First-principles data

Q: What does r²SCAN give for WC-type NbN ((0001) biaxial strain, ε = -1.5%)?
A: The lattice constant a is 2.909 Å, the lattice constant c is 2.892 Å, the density is 8.379 g/cm³, the mean distance to the nearest neighbour is 2.216 Å, the shortest distance from N to its first shell of neighbours is 2.216 Å and the longest distance from N to its first shell of neighbours is 2.216 Å.
As measured, unstrained NbN (WC type, P-6m2) has a = 2.95, c = 2.772 Å (N-deficient, NbN0.80-NbN0.90). As measured, unstrained NbN (fcc, Fm-3m) has a density of 8.4 g/cm³ (298 K).

Q: What does LDA give for BaCu3O4 (Cmmm, No. 65) ((001) biaxial strain, ε = +1%)?
A: The lattice constant a is 5.474 Å, the lattice constant b is 10.96 Å, the lattice constant c is 3.813 Å, the density is 5.692 g/cm³, the mean distance to the nearest neighbour is 2.011 Å and the shortest distance from O to its first shell of neighbours is 1.896 Å.
In the lab, BaCu3O4 (Cmmm) shows a = 5.54, b = 10.97, c = 3.94 Å (diffraction, on the paper's own axes).

Task: estimate the PBEsol result for ordered ZnSe0.5S0.5 (P3m1, No. 156) (P3m1 ordering, 25% unlike pairs).
Answer: lattice constant a 3.884 Å, lattice constant c 12.73 Å, density 4.826 g/cm³ and mean distance to the nearest neighbour 2.360 Å

Task: estimate the r²SCAN result for Na6AsPO8 (P23) (at 2.5 GPa).
Answer: lattice constant a 5.876 Å, density 3.043 g/cm³, mean distance to the nearest neighbour 1.860 Å, shortest distance from As to its first shell of neighbours 1.697 Å, longest distance from As to its first shell of neighbours 1.697 Å and change in volume -3.998 %

Task: estimate the r²SCAN result for KH2PO3Te (Cm, No. 8) (uniaxially strained by -1.2% along [010]).
Answer: lattice constant a 6.741 Å, lattice constant b 6.369 Å, lattice constant c 6.458 Å, density 3.127 g/cm³, mean distance to the nearest neighbour 1.556 Å and shortest distance from H to its first shell of neighbours 1.022 Å

Q: What does PBE give for V4GaS8 (F-43m)?
A: The lattice constant a is 9.728 Å, the density is 3.824 g/cm³ and the mean distance to the nearest neighbour is 2.304 Å.
Measurements on it find a = 9.661 Å (300 K, X-ray powder diffraction).

Task: estimate the r²SCAN result for ordered Ta0.5Nb1.5VN3 (P3m1, No. 156) ((0001) biaxial strain, ε = -0.75%).
Answer: lattice constant a 2.870 Å, lattice constant c 16.85 Å, density 8.923 g/cm³, mean distance to the nearest neighbour 2.162 Å, shortest distance from Ta to its first shell of neighbours 2.199 Å and longest distance from Ta to its first shell of neighbours 2.200 Å

Q: What does PBEsol give for ordered PtIn1.5Al0.5 (Cmmm, No. 65) ((001) biaxial strain, ε = -3%)?
A: The lattice constant a is 8.592 Å, the lattice constant b is 12.16 Å, the lattice constant c is 4.572 Å, the density is 10.59 g/cm³, the mean distance to the nearest neighbour is 2.614 Å and the shortest distance from Pt to its first shell of neighbours is 2.530 Å.

Q: What does PBE give for FeCoGeSi (P21)?
A: The lattice constant a is 4.544 Å, the lattice constant b is 4.544 Å, the lattice constant c is 4.573 Å, the density is 7.578 g/cm³, the mean distance to the nearest neighbour is 2.332 Å and the β of the conventional cell is 90.39 °.

Q: What does r²SCAN give for CdCl2 (Pnnm, No. 58)?
A: The lattice constant a is 6.016 Å, the lattice constant b is 6.361 Å, the lattice constant c is 3.909 Å, the density is 4.070 g/cm³, the mean distance to the nearest neighbour is 2.621 Å and the shortest distance from Cd to another atom is 2.621 Å.
When CdCl2 (R-3m) is measured, the density is 4.05 g/cm³ (given as relative density).

Q: What does r²SCAN give for TiWO5 (Pm, No. 6) (2.5 GPa)?
A: The lattice constant a is 6.120 Å, the lattice constant b is 3.697 Å, the lattice constant c is 7.284 Å, the density is 6.287 g/cm³, the mean distance to the nearest neighbour is 1.855 Å and the shortest distance from Ti to its first shell of neighbours is 1.854 Å.

Task: estimate the r²SCAN result for Ba2ScNbO6 (P4/mmm) (-0.5% uniaxial strain along [110]).
Answer: lattice constant a 4.109 Å, lattice constant c 8.314 Å, density 6.017 g/cm³, mean distance to the nearest neighbour 2.171 Å, shortest distance from Nb to its first shell of neighbours 1.940 Å and longest distance from Nb to its first shell of neighbours 2.054 Å

Task: estimate the PBEsol result for In4Ga2P3Sb3 (Cm, No. 8) ((001) biaxial strain, ε = -0.8%).
Answer: lattice constant a 13.97 Å, lattice constant b 4.244 Å, lattice constant c 12.23 Å, density 5.333 g/cm³, mean distance to the nearest neighbour 2.523 Å and shortest distance from Ga to its first shell of neighbours 2.380 Å

Task: estimate the r2SCAN+D3(BJ) result for In2SSe2 (P-3m1) (+1% biaxial strain in the (0001) plane).
Answer: lattice constant a 3.944 Å, lattice constant c 9.335 Å, density 5.542 g/cm³, mean distance to the nearest neighbour 2.682 Å, shortest distance from In to its first shell of neighbours 2.635 Å and longest distance from In to its first shell of neighbours 2.873 Å

Q: What does PBE give for La3Cr3Bi4 (I-4, No. 82)?
A: The lattice constant a is 10.43 Å and the lattice constant c is 10.43 Å.

Task: estimate the PBE result for ErNi4B4 (P42/n, No. 86).
Answer: lattice constant a 7.022 Å and lattice constant c 3.802 Å

Q: What does r²SCAN give for LuScB2S6 (R-3, No. 148)?
A: The lattice constant a is 6.033 Å, the lattice constant c is 19.11 Å, the density is 3.588 g/cm³ and the mean distance to the nearest neighbour is 1.981 Å.

Task: estimate the PBE result for Cs2PtAuO6 (Fm-3m, No. 225) (15 GPa).
Answer: lattice constant a 8.137 Å, density 9.294 g/cm³, mean distance to the nearest neighbour 2.154 Å, shortest distance from Pt to its first shell of neighbours 1.953 Å, longest distance from Pt to its first shell of neighbours 1.953 Å and change in volume -12.79 %

Q: What does PBE give for ordered Sn0.2Si0.3Ge0.5 (R3m, No. 160) ((11-20) biaxial strain, ε = -1.5%)?
A: The lattice constant a is 4.091 Å, the lattice constant c is 50.02 Å, the density is 4.652 g/cm³, the mean distance to the nearest neighbour is 2.461 Å, the shortest distance from Si to its first shell of neighbours is 2.389 Å and the longest distance from Si to its first shell of neighbours is 2.492 Å.

Q: What does PBE give for Ni3Bi4 (C2/m, No. 12) ((001) biaxial strain, ε = +2%)?
A: The lattice constant a is 13.28 Å, the lattice constant b is 4.269 Å, the lattice constant c is 5.626 Å, the density is 10.98 g/cm³, the mean distance to the nearest neighbour is 2.750 Å and the shortest distance from Bi to its first shell of neighbours is 2.733 Å.

Q: What does PBE+U give for Eu2Ru5Ge9 (I4/mmm)?
A: The lattice constant a is 6.182 Å and the lattice constant c is 14.30 Å.

Q: What does PBE give for InGaAlAs3 (P3m1, No. 156) ((0001) biaxial strain, ε = -1.5%)?
A: The lattice constant a is 4.092 Å, the lattice constant c is 20.70 Å, the density is 4.828 g/cm³, the mean distance to the nearest neighbour is 2.510 Å, the shortest distance from As to its first shell of neighbours is 2.492 Å and the longest distance from As to its first shell of neighbours is 2.666 Å.

Task: estimate the PBEsol result for Ni3Fe (R-3m, No. 166) (uniaxially strained by -3.6% along [0001]).
Answer: lattice constant a 2.482 Å, lattice constant c 23.31 Å, density 9.287 g/cm³, mean distance to the nearest neighbour 2.414 Å, shortest distance from Fe to its first shell of neighbours 2.413 Å and longest distance from Fe to its first shell of neighbours 2.482 Å

Task: estimate the PBE result for MnFePtNi (Pmmm, No. 47) (uniaxially strained by -3% along [100]).
Answer: lattice constant a 3.549 Å, lattice constant b 3.843 Å, lattice constant c 3.840 Å, density 11.56 g/cm³, mean distance to the nearest neighbour 2.614 Å and shortest distance from Fe to its first shell of neighbours 2.614 Å

Q: What does PBEsol give for Sc3YAl2N6 (Cm)?
A: The lattice constant a is 11.49 Å, the lattice constant b is 3.480 Å, the lattice constant c is 7.814 Å, the density is 3.857 g/cm³, the mean distance to the nearest neighbour is 1.991 Å and the β of the conventional cell is 94.52 °.

Task: estimate the r²SCAN result for a two-dimensional (2D) nanosheet of Sb2SeTe2.
Answer: lattice constant a 4.205 Å, mean distance to the nearest neighbour 2.958 Å, height between the outermost atoms 7.247 Å, shortest distance from Sb to its first shell of neighbours 2.823 Å and longest distance from Sb to its first shell of neighbours 3.166 Å

Q: What does PBE give for HfSnO4 (P-4m2)?
A: The lattice constant a is 3.594 Å, the lattice constant c is 5.404 Å, the density is 8.591 g/cm³ and the mean distance to the nearest neighbour is 2.050 Å.

Task: estimate the PBEsol result for rock-salt RbBr (Fm-3m).
Answer: lattice constant a 6.847 Å, density 3.421 g/cm³ and mean distance to the nearest neighbour 3.424 Å
As measured, it has a = 6.85 Å and a density of 3.35 g/cm³ (cubic, 298 K).

Task: estimate the PBEsol result for Pt6GeSi2 (P31m, No. 157) ((0001) biaxial strain, ε = +1.5%).
Answer: lattice constant a 6.697 Å

Q: What does r²SCAN give for HfTiO4 (Cm)?
A: The lattice constant a is 12.77 Å, the lattice constant b is 3.866 Å, the lattice constant c is 6.761 Å, the density is 6.050 g/cm³, the mean distance to the nearest neighbour is 1.907 Å and the β of the conventional cell is 107.2 °.
In the lab, HfTiO4 (Pbcn) shows a density of 7.21 g/cm³.

Q: What does PBEsol give for karrooite (MgTi2O5) (Cmcm)?
A: The lattice constant a is 3.721 Å, the lattice constant b is 9.707 Å, the lattice constant c is 9.991 Å, the density is 3.682 g/cm³, the mean distance to the nearest neighbour is 1.884 Å and the shortest distance from O to its first shell of neighbours is 1.801 Å.
When it is measured, a = 3.739, b = 9.719, c = 10.016 Å (powder XRD, on the paper's own axes) and the density is 3.58 g/cm³.

Task: estimate the PBEsol result for TiS2 (I-42d, No. 122).
Answer: lattice constant a 5.405 Å, lattice constant c 9.958 Å, density 2.557 g/cm³, mean distance to the nearest neighbour 2.259 Å, shortest distance from Ti to its first shell of neighbours 2.259 Å and longest distance from Ti to its first shell of neighbours 2.259 Å
In the lab, TiS2 (P-3m1) shows a density of 3.28 g/cm³.